Calculations on Ba3Ir7O18 (R-3m) with r²SCAN yield a volume of 15.4 A^3/atom.

Calculations on LaPdSbO (P4/nmm) with r²SCAN yield a volume of 20.6 A^3/atom.

With r²SCAN+rVV10, we obtain for BaTe (P63/mmc) a volume of 43.4 A^3/atom. As measured, BaTe (Fm-3m) has a volume of 42.62 Å³/atom (diffraction).

Calculations on Cu4Si5O12 (I-4) with r²SCAN yield a volume of 23.4 A^3/atom.

Calculations on Rb2ClF·2H2O (Pmm2) with r²SCAN+rVV10 yield a volume of 17.0 A^3/atom.

Calculations on La6Sc4Ga3Al2BO24 (I-42d) with HSE yield a volume of 12.8 A^3/atom.

With r²SCAN, we obtain for TaMoB (Fmmm) a volume of 12.8 A^3/atom.

Calculations on AlV(P2O7)2 (P-1) with r²SCAN+rVV10 yield a volume of 12.0 A^3/atom.

With r²SCAN+rVV10, we obtain for Li2BaSi (Pmmn) a volume of 24.4 A^3/atom. As measured, it has a volume of 25.00 Å³/atom (diffraction).

Calculations on LaBiO2Te (I4mm) with r²SCAN+rVV10 yield a volume of 21.0 A^3/atom.

Calculations on Ag2MgGeS4 (I-4) with r²SCAN+rVV10 yield a volume of 22.1 A^3/atom.

With r²SCAN, we obtain for W2CoGe (P4/nmm) a volume of 14.6 A^3/atom.

Calculations on Zr8O2N7 (P3m1) with r²SCAN yield a volume of 12.2 A^3/atom.

With r²SCAN, we obtain for MgGa2SiP4 (I-4) a volume of 20.6 A^3/atom.

Calculations on La18InSn4VO36 (P3) with r²SCAN yield a volume of 17.3 A^3/atom.

With r²SCAN, we obtain for Zr8O3N6 (R-3m) a volume of 12.2 A^3/atom.

Calculations on Hf2AsN2 (P-3m1) with r²SCAN yield a volume of 15.2 A^3/atom.

With r²SCAN, we obtain for CoNi9 (P21) a volume of 10.6 A^3/atom.

Calculations on HgIn2Ge2Si3As4 (Cc) with r²SCAN yield a volume of 24.4 A^3/atom.

Calculations on GaAlN2 (P3m1) with r²SCAN+rVV10 yield a volume of 10.8 A^3/atom.

Calculations on NaAlSi (P4/nmm) with r²SCAN yield a volume of 20.5 A^3/atom. When NaAlSi (P4/nmm) is measured, the volume is 21.03 Å³/atom (diffraction).

Calculations on BSe (P63/mmc) with vdW-DF-cx yield a volume of 16.1 A^3/atom.

Calculations on LiHf3NiPd2AlSn2 (Imm2) with r²SCAN yield a volume of 18.2 A^3/atom.

Calculations on Y3O4F (R-3m) with r²SCAN yield a volume of 13.3 A^3/atom.